Computed values

GaLaTe<sub>3</sub> (P3m1, no. 156); PBE+D3(BJ); formation energy: -0.80 eV/atom
Ga4PAsSb2 (R3m); GGA-PBE; density: 5.002 g/cm³; mean distance to the nearest neighbour: 2.515 Å; lattice constant a: 4.193 Å; lattice constant c: 41.10 Å; mean distance from the Ga site to its 4 nearest neighbours: 2.570 Å
AlGaInP<sub>3</sub> (P3m1, no. 156); MACE-MPA-0 (machine-learned potential); lowest optical phonon at the zone centre (negative if imaginary): 61.01 cm⁻¹
SnBr<sub>2</sub> (tin(II) bromide) (Pnma, no. 62), -1.2% biaxial strain in the (001) plane; vdW-DF-C09 (remark: doubtful); hole mass (harmonic mean over directions): 0.579 m_e
MgO (magnesium oxide) (P6<sub>3</sub>/mmc, no. 194); HSE06@PBE; calculated smallest direct gap: 4.343 eV [expt.: MgO (rock salt, Fm-3m): band gap = 7.7 eV]
Br<sub>6</sub>ScV (P-31m, no. 162); HSE; largest spin moment on one atom: 1.881 μB
O<sub>5</sub>TiW (I4mm, no. 107); r²SCAN; calculated band gap: 1.08 eV
CuLi<sub>2</sub>P (Fm-3m, no. 225); vdW-DF-cx; lowest optical phonon at the zone centre (negative if imaginary): 65.42 cm⁻¹
CdK<sub>2</sub>Se<sub>4</sub>Si (I-4, no. 82); GGA-PBE; static dielectric constant: 13.1
WSe<sub>3</sub> (tungsten triselenide) (P-42<sub>1</sub>m, no. 113), +0.8% biaxial strain in the (001) plane; r²SCAN; calculated band gap: 0.27 eV
rhombohedral bismuth; GGA-PBE; volume: 36.7 Å³/atom [expt.: volume = 35.38 Å³/atom (diffraction)]
BaSrTi<sub>2</sub>O<sub>6</sub> (BST50) (P4/mmm, no. 123); SevenNet-0 (machine-learned potential); formation energy: -3.15 eV/atom
CoFeNiPt (Pmmm, no. 47), +2% biaxial strain in the (001) plane; GGA-PBE; calculated band gap: 0.00 eV
minrecordite C<sub>2</sub>CaO<sub>6</sub>Zn; HSE06@PBE; calculated band gap: 6.19 eV
CrMnP<sub>2</sub> (P-3m1, no. 164); PET-OMat-S (machine-learned potential); shear modulus (Hill average): 86.51 GPa; Young's modulus (Hill average): 218.4 GPa; elastic constant C11: 189.5 GPa; elastic constant C12: 98.39 GPa; elastic constant C13: 145.5 GPa; elastic constant C33: 306.1 GPa
H<sub>2</sub>KO<sub>3</sub>PTe (Cm, no. 8), +2.4% uniaxial strain along [010]; GGA-PBEsol; electron effective mass: 0.59 m_e
tetragonal perovskite barium titanate, +1% uniaxial strain along [100], other dimensions held; r²SCAN; energy relative to the unstrained cell: 0.982 meV/atom; uniaxial stress, positive in tension: 2.857 GPa
Hf3S5Se (P3m1); PET-OMat-S+D3(BJ) (machine-learned potential); bulk modulus: 42 GPa
ScFe2 (Fd-3m); GGA-PBEsol; density of states within about 0.2 eV of the Fermi level: 0.716 states/eV per atom; spin polarisation near the Fermi level: 16.92 %; shear modulus (Hill average): 72.65 GPa; Young's modulus (Hill average): 188.7 GPa; elastic constant C11: 233.9 GPa; elastic constant C12: 117.5 GPa
SeTeW, 2D sheet, -0.5% biaxial strain in its plane; PET-OMat-S (machine-learned potential); lowest optical phonon at the zone centre (negative if imaginary): 136.0 cm⁻¹
Al<sub>5</sub>Ga<sub>3</sub>N<sub>8</sub> (P-4, no. 81), -2.4% biaxial strain in the (100) plane; GGA-PBE; lattice constant c: 8.699 Å; density: 4.389 g/cm³; mean distance to the nearest neighbour: 1.901 Å; shortest distance from Al to its first shell of neighbours: 1.886 Å; longest distance from Al to its first shell of neighbours: 1.897 Å; strain normal to the (100) plane: 2.399 %
GeO<sub>6</sub>Si<sub>2</sub> (C2, no. 5), +1.5% uniaxial strain along [010]; HSE06@PBE; calculated smallest direct gap: 6.682 eV
GePdPt<sub>3</sub>Si<sub>3</sub> (Pm, no. 6), at 16 GPa; PW91; volume: 14.6 Å³/atom
F<sub>6</sub>FeMnNa<sub>2</sub> (C2/m, no. 12); GGA-PBE (remark: not the ground state); elastic Debye temperature: 331.9 K